Calculated properties

Ga5AlSb6 [P3m1] by r2SCAN => computed bandgap 0.49 eV
ordered Ta1.5Nb0.5O5 [Amm2], -2.4% isotropic strain within the (001) plane by PBEsol => computed bandgap 2.90 eV
InI3 (indium(III) iodide) [P21/c], +3% (001) biaxial strain, out-of-plane dimension fixed by rev-vdW-DF2 => computed bandgap 1.91 eV; vs experiment: InI3 (P21/c): optical gap 2.71 eV (from a Tauc plot for indirect transitions, at an unstated temperature, by diffuse reflectance, on a powder)
Pb2TiSnO6 [Fm-3m] by HSE06 => computed bandgap 3.70 eV
Cs2AlGaS4 [C2] by HSE06@PBE => computed bandgap 4.30 eV
Sb2Te3 (antimony telluride), 2D form, uniaxially strained in-plane by +4%, normal to a shortest lattice vector, remaining dimensions unchanged by HSE06@PBE => computed bandgap 1.08 eV
SrMgS2 [P4/mmm], lattice parameters set to SrMgSe2 values by PBE0@PBE => computed bandgap 2.74 eV
anatase-type zirconia by HSE06@PBE => computed bandgap 5.83 eV; vs experiment: ZrO2 (phase not stated): band gap 5.8 eV (indirect)
MgCdZrGeO6 [R3] by PBE0@PBE => computed bandgap 5.51 eV
SrRuO3 [I4/mcm], +2.4% uniaxial strain along [100] by AM05 => computed bandgap 0.00 eV; vs experiment: unstrained SrRuO3 (phase not stated): band gap 0 eV (metallic, no gap)
wurtzite ZnO [P63mc], -1.2% uniaxial strain along [0001] by GW (G0W0 from PBEsol) => computed bandgap 1.92 eV; vs experiment: unstrained ZnO (P63mc): band gap 3.44 eV (0 K)
β-quartz silica by PBE+D3(BJ) => computed bandgap 5.60 eV; vs experiment: SiO2 (amorphous): band gap 8.8 eV (photoconductivity threshold taken as the gap)